formula & symmetry & case & theory & remark & result & observed \\
\hline
AlNb$_2$N$_3$(100) & C2/m, #12 & 9.3-Å-thick slab & DFT-PBEsol & - & average nearest-neighbor distance ⟨d$_{NN}$⟩ 2.012 Å; extent of the slab's atomic coordinates along the surface normal 7.690 Å; minimum nearest-neighbour distance 1.931 Å & - \\
TaSi3C4 & P3m1 & - & DFT (LDA) & doubtful & density of states N(E) averaged over approximately E$_F$ ± 0.4 eV 0.232 states/eV per atom & - \\
PbGe$_2$C(11-20) & P-6m2, #187 & 7.9-Å-thick slab & DFT-PBE & - & density of states N(E) averaged over approximately E$_F$ ± 0.2 eV 0.364 states/eV per atom & - \\
ZrTa$_2$HfSi$_4$ & Pmm2, #25 & - & DFT-r2SCAN & - & density of states N(E) averaged over approximately E$_F$ ± 0.4 eV 0.437 states/eV per atom & - \\
Na2LiNi3O6 & P-1 & - & DFT-PBEsol & - & lattice parameter a 2.985 Å; cell length b 6.061 Å; unit-cell edge length c 6.613 Å; calculated density 4.819 g/cm³; average nearest-neighbor distance ⟨d$_{NN}$⟩ 1.967 Å; minimum nearest-neighbour distance 1.877 Å & - \\
scheelite-type zirconium orthogermanate & - & - & HSE06@PBE & - & theoretical minimum vertical band gap 6.112 eV & - \\
SnSi$_2$(11-20) & P3m1, #156 & H-terminated 6.2 Å slab & DFT-PBE & - & slab thickness between the outermost non-H nuclei 4.310 Å; closest contact distance among atoms other than hydrogen 2.357 Å & - \\
InAgYNa & - & slab model of the (110) surface, approximately 8 Å thick, with Cd on the outermost In sites & DFT-PBE & - & average nearest-neighbor distance ⟨d$_{NN}$⟩ 3.090 Å; separation of the outermost nuclei along the surface normal 5.605 Å; minimum distance d$_{min}$ from a substitution site to any atom in the rest of the slab 3.165 Å & - \\
MoLiC$_2$ & R-3m, #166 & - & DFT-r2SCAN & - & density of states N(E) averaged over approximately E$_F$ ± 0.4 eV 0.346 states/eV per atom & - \\
vacancy-ordered double perovskite potassium bromoplatinate(111) & - & 12.2-Å-thick slab & r²SCAN+rVV10 & doubtful: it includes the strain energy of another functional's geometry & surface formation energy 0.15 J/m² & - \\
BeGePAs & R3m, #160 & neutral point defect $\mathrm{v_{Be}}$, 28-site supercell & DFT-PBEsol & - & density of states N(E) averaged over approximately E$_F$ ± 0.4 eV 0.200 states/eV per atom & - \\
Ge$_2$SiN$_4$ & I-42d, #122 & neutral point defect $\mathrm{Ge_{Si}}$, 28-atom supercell, elemental reference states & DFT (LDA) & doubtful: it includes the strain energy of another functional's geometry & formation enthalpy 2.82 eV & - \\
In$_4$Ni$_8$Re$_3$Mn & Pm-3m, #221 & - & SevenNet-l3i5 (machine-learned potential) & - & θ$_D$^el 235.8 K & - \\
AlGa$_2$AsSb$_2$(11-20) & P3m1, #156 & 8.6-Å-thick slab & revPBE & doubtful: it includes the strain energy of another functional's geometry & surface formation energy 0.41 J/m² & - \\
lithium indium ditelluride & P3m1, #156 & - & PET-OMat-S (machine-learned potential) & - & bulk elastic modulus 21 GPa & - \\
Zn$_2$GeP$_2$Cl$_2$ & C2, #5 & 2D form, 2-layer stack & HSE06@PBE & - & theoretical minimum vertical band gap 0.776 eV & - \\
α-quartz germanium oxide & P3$_2$21, #154 & - & DFT-PBEsol & - & ΔH$_f$ -1.63 eV/atom & formation enthalpy = -132.6 kcal/mol (hexagonal) \\
Ir$_7$Sc$_4$Si$_6$ & Im-3m, #229 & neutral point defect $\mathrm{v_{Si}}$, 34-site supercell & DFT-r2SCAN & - & density of states N(E) averaged over approximately E$_F$ ± 0.4 eV 0.476 states/eV per atom & - \\
ZrGa3 & I4/mmm & (100) surface, 5.8 Å film & DFT-PBEsol & - & density of states N(E) averaged over approximately E$_F$ ± 0.2 eV 0.656 states/eV per atom & - \\
RuGeO$_4$(010) & Cmmm, #65 & 12.7-Å-thick slab & DFT-r2SCAN & - & vacuum work function 6.46 eV & - \\
TaNbCN & R3m & neutral N vacancy, 28-atom cell & DFT-r2SCAN & - & density of states N(E) averaged over approximately E$_F$ ± 0.4 eV 0.307 states/eV per atom & - \\
Ga$_8$P$_6$AsSb & Cm, #8 & - & MACE-MPA-0 (machine-learned potential) & - & volume 22.2 A^3/atom & - \\
Zn$_3$MgO$_4$ & Cm, #8 & - & DFT-PBEsol & - & minimum nearest-neighbour distance 1.960 Å & - \\
Cu2CdTiS4 & I-42m & neutral Cd-on-Cu antisite, 32-atom cell, from the pure elements & DFT-PBEsol & - & formation enthalpy 0.32 eV & - \\
Li4Sc2TaNbS8 & C2/m & - & WC & doubtful: it includes the strain energy of another functional's geometry & formation energy referenced to the P2/m phases of Li$_2$ScTaS$_4$ and Li$_2$ScNbS$_4$ -1.464 meV per atom & - \\
AlScN$_2$ & P4/mmm, #123 & - & DFT-PBEsol & - & theoretical bandgap energy 0.57 eV & - \\
BiNbLi$_2$O$_6$ & R3, #146 & point defect $\mathrm{Sn_{Bi}}$, 1-in-4 replacement & MACE-MPA-0 (machine-learned potential) & - & substitution energy E$_{sub}$ -1.34 eV & - \\
W$_4$Nb(0001) & R-3m, #166 & 9.3-Å-thick slab & DFT-PBE & - & surface formation energy 3.34 J/m² & - \\
bismuth oxytelluride & I4/mmm, #139 & neutral point defect $\mathrm{Te_{i}}$, 25-site supercell & DFT-PBE & - & density of states N(E) averaged over approximately E$_F$ ± 0.4 eV 0.057 states/eV per atom & - \\
Mo$_2$SeTe$_3$ & Pm, #6 & 2D form, layer number N = 1 & PBE+D3(BJ) & - & ΔH$_f$ -0.26 eV/atom & - \\
GaAl$_3$O$_6$ & R-3, #148 & - & HSE06@PBE & - & theoretical width of the largest electronic gap close to E$_F$ 6.284 eV; theoretical highest occupied to lowest unoccupied eigenvalue gap 6.284 eV & GaAl3O6 (alloy, R-3c): band gap = 7.88 eV (film, XPS energy-loss onset) \\
ilmenite-type potassium metaantimonate & - & - & DFT-PBEsol & doubtful: it includes the strain energy of another functional's geometry & ΔH$_f$ -1.58 eV/atom & - \\